Computed values

Within PBE+D3(BJ), 1T-SnSe2 (P-3m1) (+3% uniaxial strain along [1-100], other dimensions held) (remark: without LO-TO splitting) is found to have a highest-frequency Γ mode without LO–TO splitting of 233 cm^-1.
LaLuAl2O6 (P-3m1) was studied in MACE-MPA-0 (machine-learned potential) (remark: without LO-TO splitting), where its highest-frequency Γ mode without LO–TO splitting equals 831 cm^-1.
Within GFN1-xTB (tight binding), Al4SbPAs2 (Pm) (remark: without LO-TO splitting) is found to have a highest-frequency Γ mode without LO–TO splitting of 412 cm^-1.
In the lab, GaAs (P63mc) shows a highest zone-centre phonon of 267 cm⁻¹ (nanostructure, Raman scattering at room temperature). Within PBEsol+D3, wurtzite gallium monoarsenide (P6₃mc, hexagonal) (remark: without LO-TO splitting) is found to have a highest-frequency Γ mode without LO–TO splitting of 273 cm^-1.